compound, symmetry, case, functional, remark, result, expt.
C14H16Cl2N2O6, "P-1, no. 2", -1.2% biaxial strain in the (100) plane, rVV10, -, V/N 9 Å^3/atom, "unstrained C14H16Cl2N2O6 (P-1): volume 9.91 Å³/atom (180 K, diffraction)"
MnMo2Hf, "F-43m, no. 216", -, AM05, -, density of states within about 0.2 eV of the Fermi energy 0.734 states/eV per atom; Fermi velocity averaged over the Fermi surface 4.146 10⁵ m/s, -
ordered In0.5Ga0.5Te, "I222, no. 23", -, PBEsol, -, a-axis length 6.844 Å; lattice parameter b 8.128 Å; c 8.178 Å; density 6.421 g/cm3; average nearest-neighbor distance 2.863 Å; closest interatomic contact involving gallium 2.667 Å, -
Y4SrSe5, "R-3m, no. 166", -, PET-OMAD-S (machine-learned potential), without LO-TO splitting, top zone-centre optical mode 214 cm^-1, -